MoCoB (Pnma): theory against experiment

### Volume
| source | value | notes |
|---|---|---|
| PET-MAD-S 1.6 (machine-learned potential) | 10.06 Å³/atom | calculated |
| LAK | 10.39 Å³/atom | calculated |
| r2SCAN+rVV10 | 10.01 Å³/atom | calculated |
| DFT-PBEsol | 9.96 Å³/atom | calculated |
| DFT-r2SCAN | 10.06 Å³/atom | calculated |
| DFT-PBE | 10.24 Å³/atom | calculated |
| experiment | 10.26 Å³/atom | diffraction |
| experiment | 10.39 Å³/atom | diffraction |